Q: What does r2SCAN meta-GGA give for the strontium lead vanadium oxide Sr11PbV24O72 (No. 6)?
A: The mean atomic volume is 12.5 Å³ per atom.

In the lab, ZnSiO3 (C2/c) shows a volume of 11.05 Å³/atom (diffraction).
Q: What does r2SCAN meta-GGA give for clinopyroxene ZnSiO3?
A: The mean atomic volume is 11.1 Å³ per atom.

Q: What does r2SCANh give for Ag8InGa7O16 (P1)?
A: The mean atomic volume is 13.8 Å³ per atom.

Task: estimate the r2SCAN+rVV10 result for LiTaTeO6 (No. 146).
Answer: crystal density 6.80 g/cc, signed distance to the hull of all other phases (positive above) -17 meV/atom and atomization energy per atom 5.42 eV/atom

Task: estimate the r2SCAN meta-GGA result for the (10-2) surface of manganese aluminum silicide Mn6AlSi (No. 12).
Answer: work function 4.27 eV

Task: estimate the r2SCAN meta-GGA result for the neodymium niobium silicide Nd2Nb3Si4 (No. 62) (remark: 4f moments left out).
Answer: net magnetization 0.00 μB/atom

Q: What does r2SCAN meta-GGA give for the vanadium antimonide VSb2 (No. 140)?
A: The maximum local magnetic moment is 2.14 Bohr magnetons, the J_s is 0.00 T, the spin polarization ratio at the Fermi energy (absolute value) is 0.00 % and the min(E_non-FM) − E_FM is -68 meV per magnetic atom.

Q: What does r2SCAN meta-GGA give for the cerium tantalum oxide Ce6TaO12 (No. 148)?
A: The mean atomic volume is 15.2 Å³ per atom.

Task: estimate the HSE06 hybrid DFT result for the copper magnesium oxide CuMg3O4 (No. 140).
Answer: calculated E_g (direct) 2.61 eV

Task: estimate the r2SCAN+rVV10 result for the rubidium lithium zinc oxide RbLiZn2O3 (No. 136).
Answer: net magnetization 0.00 μB/atom

Experimentally, PtC8S4F12 (P21/c) has a volume of 14.85 Å³/atom (150 K, diffraction).
Q: What does r2SCAN+rVV10 give for PtC8S4F12 (No. 14)?
A: The mean atomic volume is 14.0 Å³ per atom.

Q: What does r2SCAN meta-GGA give for the titanium oxide Ti8O13 (No. 148) (element: Ti)?
A: The mean Ti 2p3/2 core-level shift due to screening is 0.06 eV.